First-principles data

* La3Y2LuO9 (space group P3m1), neutral Y vacancy (site 2 of 2), 45-atom cell: r2SCAN meta-GGA theoretical widest gap near the Fermi level 3.969 eV, theoretical gap between filled and empty levels 0.000 eV
* α-strontium monouranate: LDA+SOC theoretical widest gap near the Fermi level 1.891 eV, theoretical gap between filled and empty levels 1.891 eV
* trigonal KNaPH (space group P3m1), Rb replacing K, 1 in 18: DFT-LDA theoretical widest gap near the Fermi level 0.935 eV, theoretical gap between filled and empty levels 0.935 eV
* In7AlP4As4 (space group Pm, No. 6), Si(As) defect (site 3 of 4), 25% Si: HSE06 hybrid DFT theoretical widest gap near the Fermi level 0.318 eV, theoretical gap between filled and empty levels 0.000 eV
* CsSiTe3 (space group Cc, No. 9): DFT-LDA theoretical widest gap near the Fermi level 1.207 eV, theoretical gap between filled and empty levels 1.207 eV
* GaAl4PAs4 (space group Cm, No. 8): mBJ theoretical widest gap near the Fermi level 2.188 eV, theoretical gap between filled and empty levels 2.188 eV
* Pb3O4 (trilead tetraoxide) (space group P42/mbc, No. 135), Se(O) defect (site 1 of 2), 1 in 16: HISS theoretical widest gap near the Fermi level 2.544 eV, theoretical gap between filled and empty levels 2.544 eV [measured: undoped Pb3O4 (P42/mbc): band gap 2.1 eV (diffuse reflectance spectroscopy)]
* CoS26 (space group P1, No. 1): DD-PBE0 theoretical widest gap near the Fermi level 1.226 eV, theoretical gap between filled and empty levels 1.226 eV, largest spin moment on one atom 1.214 μB
* wurtzite-kesterite Ag2ZnSiS4, As(S) defect (site 2 of 4), 1 in 16: r2SCAN meta-GGA theoretical widest gap near the Fermi level 1.420 eV, theoretical gap between filled and empty levels 0.518 eV [measured: undoped Ag2ZnSiS4 (Pc): optical gap 3.28 eV (at an unstated temperature, by diffuse reflectance spectroscopy)]
* InGa3Al3N7 (space group R3m), neutral N vacancy (site 4 of 7), 42-atom cell: DFT (PBEsol) theoretical widest gap near the Fermi level 1.292 eV, theoretical gap between filled and empty levels 0.000 eV
* Ga5Al3P5As3 (space group P1): vdW-DF3-opt1 theoretical widest gap near the Fermi level 0.490 eV, theoretical gap between filled and empty levels 0.490 eV
* stannite-type Cu2CdSiTe4, Zn(Cd) defect, 1 in 4: HSE06 hybrid DFT theoretical widest gap near the Fermi level 1.171 eV, theoretical gap between filled and empty levels 1.171 eV
* Ba2RuN2 (space group I4/mmm, No. 139): HSE06 hybrid DFT theoretical widest gap near the Fermi level 0.254 eV, theoretical gap between filled and empty levels 0.254 eV
* Bi2Se3O10 (space group C2/c, No. 15), Sb(Se) defect (3-fold site), 1 in 6: DFT (PBEsol) (remark: doubtful: two programs disagree under PBEsol) theoretical widest gap near the Fermi level 1.612 eV
* monoclinic aluminum orthoniobate: vdW-DF-cx theoretical widest gap near the Fermi level 3.579 eV, theoretical gap between filled and empty levels 3.579 eV
* NaBe4As3 (space group R-3m, No. 166), V(As)^0 defect (4-fold site), 32-atom cell: HSE06 hybrid DFT theoretical widest gap near the Fermi level 0.582 eV, theoretical gap between filled and empty levels 0.000 eV
* In7GaP6Sb2 (space group Cm), Hg substituting for In (site 4 of 5), 1 in 14: HSE06 hybrid DFT theoretical widest gap near the Fermi level 0.695 eV, theoretical gap between filled and empty levels 0.000 eV
* Cs2BaI4 (space group C2/m, No. 12), V(Cs)^0 defect, 28-atom cell: HSE06 hybrid DFT theoretical widest gap near the Fermi level 4.055 eV, largest spin moment on one atom 0.123 μB
* wolframite-type ScNbO4 (space group P2/c), Re substituting for Nb, 1 in 4: HISS (remark: doubtful) theoretical widest gap near the Fermi level 2.629 eV [measured: undoped ScNbO4 (monoclinic wolframite-type, P2/c): band gap 4.8 eV (powder, UV-vis diffuse reflectance)]
* Na2HSI (space group P-1, No. 2), Se(S) defect, 1 in 6: BLYP+D3(BJ) theoretical widest gap near the Fermi level 3.447 eV, theoretical gap between filled and empty levels 3.447 eV
* Rb2LiRhH6 (space group P-3m1, No. 164), V(Li)^0 defect, 60-atom cell: r2SCAN meta-GGA theoretical widest gap near the Fermi level 2.671 eV, theoretical gap between filled and empty levels 0.487 eV
* Zn2Si2As3Sb (space group C2), Bi substituting for Sb, 1 in 4: RS-DDH theoretical widest gap near the Fermi level 1.021 eV, theoretical gap between filled and empty levels 1.021 eV
* CdTe (space group Pmmn), In substituting for Cd (site 2 of 2), 1 in 12: DFT (PBEsol) theoretical widest gap near the Fermi level 0.529 eV, theoretical gap between filled and empty levels 0.000 eV [measured: undoped CdTe (F-43m): band gap 1.47 eV (300 K)]
* LiNbCoAl (space group F-43m, No. 216), Hf(Nb) defect, 1 in 16: HSE06 hybrid DFT theoretical widest gap near the Fermi level 0.937 eV, theoretical gap between filled and empty levels 0.000 eV
* In3Ga3P2As4 (space group P3m1), neutral Ga vacancy (site 2 of 3), 48-atom cell: r2SCAN+D3(BJ)-ATM (remark: doubtful: the moment doesn't fit the electron count, so bands are partly filled on this k-mesh) theoretical widest gap near the Fermi level 0.201 eV, theoretical gap between filled and empty levels 0.000 eV
* TiCl2 (titanium(II) chloride), vanadium dopant on a Ti site in a sheet, 1 in 12: HSE06 hybrid DFT (remark: doubtful) theoretical widest gap near the Fermi level 0.568 eV, theoretical gap between filled and empty levels 0.568 eV
* 3R-ScCuO2: HSE06 hybrid DFT theoretical widest gap near the Fermi level 3.820 eV, theoretical gap between filled and empty levels 3.820 eV [measured: optical gap 3.88 eV (3-layer polytype, powder, UV-vis absorption spectra)]
* Pb6CdSnS8 (space group P2/m, No. 10), V(S)^0 defect (next to 2 Cd and 4 Pb), 32-atom cell: HISS theoretical widest gap near the Fermi level 0.563 eV, theoretical gap between filled and empty levels 0.563 eV
* beta-iron disilicide: HSE06 hybrid DFT theoretical widest gap near the Fermi level 1.649 eV, theoretical gap between filled and empty levels 1.649 eV [measured: band gap 0.86 eV (β, 77 K, indirect, optical measurements)]
* β-tellurium(VI) oxide: HSE06 hybrid DFT theoretical widest gap near the Fermi level 3.015 eV, theoretical gap between filled and empty levels 3.015 eV [measured: band gap 3.25 eV (VF3-type rhombohedral (phase I, beta-TeO3), powder)]
* AlN (aluminium nitride) (space group Fm-3m, No. 225), Cl(N) defect, 6.25% Cl: r2SCAN meta-GGA (remark: doubtful: the moment doesn't fit the electron count, so bands are partly filled on this k-mesh) theoretical widest gap near the Fermi level 3.696 eV, theoretical gap between filled and empty levels 0.000 eV [measured: undoped AlN (wurtzite, P63mc): band gap 6.1 eV (single crystal, 1.7 K, optical reflectance plus estimated exciton binding energy)]
* Sn3PS4F3 (space group R3, No. 146), Sn(S)^0 defect (site 2 of 2), 33-atom cell: HSE06 hybrid DFT theoretical widest gap near the Fermi level 1.319 eV, theoretical gap between filled and empty levels 1.319 eV